Within r2SCANh, CsLuO2 (P6_3/mmc, no. 194) is found to have an atomic volume of 17.6 Å3/atom. B2CaO4-I was studied in r2SCAN, where its atomic volume equals 11.0 Å3/atom. In the lab, it shows a volume of 10.98 Å³/atom (diffraction). BCuNb2S2 (R3m, no. 160) (no spin) was studied in PBE, where its atomic volume equals 15.1 Å3/atom. Within PBE, O4Sc2Y (Cmcm, no. 63) is found to have an atomic volume of 12.1 Å3/atom. Within r2SCAN, Hf2LaO6Rb (I-42m, no. 121) is found to have an atomic volume of 13.9 Å3/atom. Within r2SCAN, B2Fe5Ge (I4/mcm, no. 140) is found to have an atomic volume of 10.3 Å3/atom. Within r2SCAN, NbS2Ti (P-6m2, no. 187) is found to have an atomic volume of 15.2 Å3/atom. Within r2SCAN+U, CsCoO2 (P212121) is found to have an atomic volume of 18.0 Å3/atom.